At the SevenNet-0 (machine-learned potential) level, Ga6BiPO14 (R3m) shows an isotropic shear modulus μ (Hill approximation) of 40.52 GPa, a polycrystalline Young's modulus (Hill) of 108.5 GPa, a c11 of 179.4 GPa, a c12 of 104.8 GPa, a c13 of 76.08 GPa and a c33 of 150.4 GPa.

At the RPBE level, the (110) surface of delta-TiH2 (Fm-3m) (6.2 Å film) shows a density of states N(E) averaged over approximately EF ± 0.2 eV of 0.612 states/eV per atom.

According to DFT (PBE), baddeleyite TiO2 (001) (9.9 Å thin film) has an E_vac − E_VBM of 7.65 eV. In the lab, TiO2 (P42/mnm) shows an ionisation energy of 7.57 eV (single crystal, (001) face, UPS work function plus XPS valence-band edge).

According to PET-MAD-S 1.6 (machine-learned potential), B1 Nb2 P1 (P6_3/mmc) has a volume of 14.2 Å^3/atom.

At the SCAN level, a neutral Se vacancy in chalcopyrite LiInSe2 (I-42d) (32-atom cell) shows a calculated largest energy gap near the Fermi level of 2.035 eV and a calculated occupied-unoccupied gap of 2.035 eV. As measured, undoped LiInSe2 (Pna21) has a band gap of 2.83 eV (298 K).

At the rSCAN level, Ge1 Sb2 Se2 Sn1 Te3 (010) (Cm) (5.9 Å thin film) (remark: doubtful: it includes the strain energy of another functional's geometry) shows a specific surface energy of 0.08 J/m^2.

According to PW91, Cu3 Ga1 In2 S3 Se3 (P31m) has a density of states N(E) averaged over approximately EF ± 0.4 eV of 0.222 states/eV per atom.

According to r2SCAN meta-GGA, Ag1 Cl2 Li1 (10-10) (R-3m) (6.5 Å thin film) has a CBM depth below vacuum of 4.39 eV.

At the DFT (PBE) level, In1 N3 Sc1 Y1 (I4mm) shows an E_f of -1.05 eV per atom.

At the HSE06 hybrid DFT level, a neutral Te-on-Cr antisite in a sheet of GeCrTe3 (30-atom cell) shows a CBM depth below vacuum of 4.23 eV.

At the DFT (PBEsol) level, a two-dimensional crystal of Ge1 P1 shows a CBM depth below vacuum of 4.04 eV.

At the PET-OMat-S (machine-learned potential) level, N2 Nb1 Ta1 (P-6m2) shows an isotropic shear modulus μ (Hill approximation) of 178.1 GPa, a polycrystalline Young's modulus (Hill) of 454.6 GPa, a c11 of 565.3 GPa, a c12 of 238.4 GPa, a c13 of 207.1 GPa and a c33 of 609.4 GPa.

At the RPBE level, P substituting for N (next to 3 Ti and 3 V) in VZrTiN3 (P3m1) (1 in 12) shows a density of states N(E) averaged over approximately EF ± 0.4 eV of 0.467 states/eV per atom.

According to PBE+D3(BJ), a two-dimensional crystal of Mo1 S3 Se3 W2 (Cm) (layer number N = 1) has an average nearest-neighbor distance of 2.449 Å, a thickness excluding van der Waals radii of 3.438 Å, a length of lattice vector a of 3.220 Å and a unit cell dimension b of 16.72 Å.

According to r2SCAN+rVV10, a two-dimensional crystal of S2 Se2 Sn1 Zr1 (Pm) (layer number N = 1) has a work function Φ of 6.15 eV.

According to vdW-DF2, a two-dimensional crystal of Ga1 In1 Se2 (Cm) (2-layer) has an average electron effective mass of 0.14 mₑ.

At the MACE-MPA-0 (machine-learned potential) level, Mo6 N8 Ti1 V1 (P-3m1) (remark: doubtful: the cell and its end members may not have kept one structure) shows a TiMo3N4–VMo3N4 mixing energy (P63/mmc endmembers as reference) of 8.952 meV per atom.

According to PET-OMat-S (machine-learned potential), V_Ti^{0} in ordered inverse spinel Zn2TiO4 (28-atom supercell, referenced to the pure elements) has an E_f of 13.10 eV.

At the DFT (PBE) level, P substituting for Ge in diamond-cubic Ge (Fd-3m) (1 in 32) shows a substitution energy E_sub of 0.52 eV.

According to SevenNet-l3i5 (machine-learned potential), the (11-20) surface of SnCd2Se2Te (P3m1) (4.2 Å film) has a specific surface energy of 0.05 J/m^2.

According to DFT (PBEsol), C2 Nb1 Ta1 (110) (P4/mmm) (4.4 Å thin film) (remark: doubtful) has a density of states N(E) averaged over approximately EF ± 0.2 eV of 0.376 states/eV per atom.

At the r2SCAN+D3(BJ) level, Bi1 F1 S2 Sr1 (P4/nmm) shows a length of lattice vector a of 4.028 Å, a lattice constant c of 13.91 Å, a volumetric mass density of 5.585 g/cm^3, an average nearest-neighbor distance of 2.555 Å and an average layer spacing d_avg of 13.91 Å. When it is measured, a = 4.084, c = 13.798 Å (tetragonal LaOBiS2-type, powder XRD).

At the DFT (PBEsol) level, Ni_Cu in Al4 Cu1 W1 (Cmme) (1 out of 6) shows a length of lattice vector a of 5.264 Å, a unit cell dimension b of 8.756 Å, a lattice constant c of 8.599 Å, a mean distance between the dopant and its 10 nearest neighbours of 2.543 Å and a volume change per atom of 0.431 %.

According to DFT-LDA, Mo1 Nb1 S4 (Pmma) (remark: doubtful) has a density of states N(E) averaged over approximately EF ± 0.4 eV of 0.454 states/eV per atom.

At the WC level, Br1 Cd1 S2 Sb1 (010) (C2/m) (7.8 Å thin film) (remark: doubtful: it includes the strain energy of another functional's geometry) shows a specific surface energy of 0.35 J/m^2.

At the DFT-LDA level, GeCr2SiTe6 (R3) shows a maximum local spin moment of 2.824 μB.

At the r2SCAN meta-GGA level, C1 Si4 (010) (C2/m) (5.2 Å thin film) shows a density of states N(E) averaged over approximately EF ± 0.2 eV of 0.287 states/eV per atom.

According to PBE0@PBE, Mo2 S3 Se1 (Cm) has a calculated band-gap energy of 1.87 eV. As measured, Mo2 S3 Se1 (alloy, P63/mmc) has an optical gap of 1.79 eV (1 layer, photoluminescence).

According to PBE+D3(BJ), a two-dimensional crystal of Mo1 Se3 Y1 (P3m1) (2-layer) has an average nearest-neighbor distance of 2.548 Å, a thickness excluding van der Waals radii of 16.17 Å and an average layer spacing d_avg of 9.529 Å.

At the DFT-LDA level, Ge1 Sc2 Te4 (100) (I-4m2) (8.9 Å thin film) (remark: doubtful: it includes the strain energy of another functional's geometry) shows a specific surface energy of 0.41 J/m^2.

According to HSE06@PBE, S1 Se3 W2 (Cm) has a calculated band-gap energy of 1.45 eV.

According to DFT (PBEsol), the (010) surface of IrIn2 (Fddd) (5.0 Å film) has a work function Φ of 4.34 eV.